PBE run on CrNiAs (P6̄2m, No. 189) finished: mean atomic volume = 13.5 Å³ per atom [lab value: volume 13.09 Å³/atom (diffraction)]
WC run on PtCu₆ (R3̄m, No. 166), pressurized to 5 GPa finished: mean atomic volume = 11.8 Å³ per atom
PBE run on silica (Pna2₁, No. 33) finished: mean atomic volume = 15.6 Å³ per atom [lab value: SiO2 (P3221): volume 12.54 Å³/atom (diffraction)]
AM05 run on Hg₂SeTe (P4/mmm, No. 123) finished: mean atomic volume = 25.3 Å³ per atom
PBE run on Ru₂Al₉ (P2₁/c, No. 14) finished: mean atomic volume = 16.5 Å³ per atom
r²SCAN run on NaScZn4P4 (P2/m) finished: mean atomic volume = 17.7 Å³ per atom
PBE run on Mo₂AlC MAX phase (P6₃/mmc, No. 194), pressurized to 3 GPa finished: mean atomic volume = 13.2 Å³ per atom
MACE-MPA-0 (machine-learned potential) run on FeNiCdZn (Pmm2, No. 25), -2.4% isotropic strain within the (001) plane finished: mean atomic volume = 14.3 Å³ per atom
PET-MAD-S 1.6+D3(BJ) (machine-learned potential) run on Ca₂H₂ClBr (P4mm, No. 99), -3% isotropic strain within the (001) plane finished: mean atomic volume = 17.7 Å³ per atom
PBE run on kieserite-type H₂CoSeO₅, -2% isotropic strain within the (001) plane finished: mean atomic volume = 10.8 Å³ per atom
LDA run on antimony triselenide (C2/m, No. 12) finished: mean atomic volume = 25.6 Å³ per atom [lab value: Sb2Se3 (Pnma): volume 26.92 Å³/atom (diffraction)]
PBE run on α-titanium, uniaxial strain ε = +1.5% along [11̄00] finished: mean atomic volume = 17.5 Å³ per atom [lab value: unstrained Ti (P63/mmc): volume 17.66 Å³/atom (diffraction)]
PBE run on rock salt scandium phosphide finished: mean atomic volume = 18.7 Å³ per atom [lab value: volume 18.74 Å³/atom (diffraction)]
CHGNet 0.3.0 (machine-learned potential) run on Al₈AsP₃Sb₄ (R3m, No. 160) finished: mean atomic volume = 24.9 Å³ per atom
LDA run on Zr₂TiSnTe₈ (P2/m, No. 10), uniaxial strain ε = +2% along [100] finished: mean atomic volume = 29.3 Å³ per atom
MACE-MPA-0 (machine-learned potential) run on wurtzite indium nitride (P6₃mc, No. 186), -1.5% isotropic strain within the (112̄0) plane finished: mean atomic volume = 15.9 Å³ per atom [lab value: unstrained InN (P63mc): volume 15.39 Å³/atom (diffraction)]
r²SCAN run on HfTi2WO8 (Imm2) finished: mean atomic volume = 11.2 Å³ per atom
r²SCAN run on TaNbO₅ (Pm, No. 6), pressurized to 1.5 GPa finished: mean atomic volume = 13.7 Å³ per atom
PBE+D3(BJ) run on TaWSSe₃ (P3m1, No. 156) finished: mean atomic volume = 19.9 Å³ per atom
LDA run on cubic perovskite rubidium manganese fluoride finished: mean atomic volume = 14.0 Å³ per atom
r²SCAN run on Th₂As₂SeS (P2₁/m, No. 11), pressurized to 3 GPa finished: mean atomic volume = 22.8 Å³ per atom
r2SCAN+D3(BJ) run on Ta₂TiMoS₈ (Pmm2, No. 25), +1% isotropic strain within the (010) plane finished: mean atomic volume = 19.3 Å³ per atom
LDA run on Y₂NAs (P3m1, No. 156) finished: mean atomic volume = 23.4 Å³ per atom
PBE+D3(BJ) run on zinc blende indium phosphide, +2% isotropic strain within the (001) plane finished: mean atomic volume = 25.9 Å³ per atom [lab value: unstrained InP (F-43m): volume 25.03 Å³/atom (diffraction)]